First-principles data

Crystal & Space group & Case & Method & Remark & Result & measured \\
\hline
K2AgSb & Cmcm & - & DFT-r2SCAN & - & heat of formation -0.51 eV atom⁻¹ & - \\
triclinic Y4Zr3O12 & P-1, #2 & - & DFT-r2SCAN & - & shear modulus 78 GPa; Young modulus 203 GPa & - \\
Ba2LaCu2TaO8 & P4/mmm & - & DFT-r2SCAN & - & shear modulus 79 GPa; Young modulus 200 GPa & - \\
Cr3Rh7 & Amm2 & - & DFT-r2SCAN & - & heat of formation -0.10 eV atom⁻¹ & - \\
monoclinic ZnBe2Te3 & Cc, #9 & - & DFT-HSE06 & - & computed energy gap 2.74 eV & - \\
RuBe4 & Cmcm & (112) surface & DFT-PBEsol & - & electron work function 4.90 eV & - \\
triclinic Ca2Cu(PO4)2 & P-1, #2 & - & r²SCAN+U+rVV10 & the magnetic order is undecided & largest local moment 0.73 μ_B; μ_0M_s 0.07 T; magnetic energy difference ΔE = E_other − EFM (lowest-energy other order) 0.0 meV per magnetic atom & - \\
rhombohedral Nd4HgS2 & R-3m, #166 & - & DFT-r2SCAN & - & bulk modulus 59 GPa & - \\
monoclinic thorium titanate (ThTi2O6) & C2/c, #15 & gap: HSE06, wavelength: 589, thickness: 500 & DFT-r2SCAN & - & computed Kane energy EP of the lowest direct interband transition 0.07 eV & - \\
orthorhombic CuZn2F5 & Cmcm, #63 & - & r²SCAN0 & - & cell volume per atom 12.1 Å³/atom & - \\
orthorhombic BaYAgSe3 & Cmcm, #63 & - & r²SCANh & - & ε∞ 6.17; wavenumber of the lowest optical phonon at the Γ point 47 cm^-1; highest Γ-point phonon frequency including LO–TO splitting 214 cm^-1 & - \\
trigonal Cd4Ta2O9 & P-3c1, #165 & - & DFT-HSE06 & - & heat of formation -1.99 eV atom⁻¹ & - \\
monoclinic Dy2MgTiO6 & P2_1/c, #14 & - & PBE0 & - & mass density 7.31 g/cm3; signed distance to the hull of all other phases (positive above) 9 meV atom⁻¹ & - \\
hexagonal Nd2NCl & P6_3/mmc, #194 & - & DFT-r2SCAN & - & electron-phonon resistivity at 300 K 32.8 μΩ-cm & - \\
tetragonal RbCaSb & P4/nmm, #129 & - & rev-vdW-DF2 & - & heat of formation -0.85 eV atom⁻¹ & - \\
hexagonal cadmium(II) telluride (CdTe) & P6_3mc, #186 & - & DFT-HSE06 & - & heat of formation -0.59 eV atom⁻¹ & CdTe (zincblende, F-43m): formation enthalpy = -22.1 kcal/mol \\
Zr2BSb & P63/mmc & spin-orbit: if heavy & Ziman's formula (on r²SCAN's electron-phonon coupling, with PBEsol's spin-orbit correction) & - & (1/ρ)(dρ/dT) of the phonon-limited resistivity at 300 K in r2SCAN with any SOC correction 0.380 % per K & - \\
Mg4Te3S & Pmm2 & - & DFT-HSE06 & - & heat of formation -1.14 eV atom⁻¹ & - \\
Ca2YO3 & Immm & - & phonons alone in PBEsol, at 300 K & - & electron MFP at 300 K 8.8 nm & - \\
(100)-oriented cubic NaSrZrSbO6 surface & F-43m, #216 & - & DFT-r2SCAN & may be polar & surface energy γ 1.34 J/m² & - \\
wolframite-type gallium orthotantalate & - & - & r²SCAN+U & - & mass density 8.22 g/cm3; signed distance to the hull of all other phases (positive above) -15 meV atom⁻¹ & - \\
C15 terbium dialuminide & - & - & DFT-r2SCAN & - & heat of formation -0.59 eV atom⁻¹ & - \\
hexagonal Nb5Si3B & P6_3/mcm, #193 & - & r²SCAN, Reuss's bound at 300 K & - & BR (300 K, r2SCAN) 205.5 GPa & - \\
orthorhombic SrBiO2Cl & Cmcm, #63 & - & DFT-HSE06 & - & computed direct gap Eg^dir 4.65 eV & band gap = 3.5 eV (powder) \\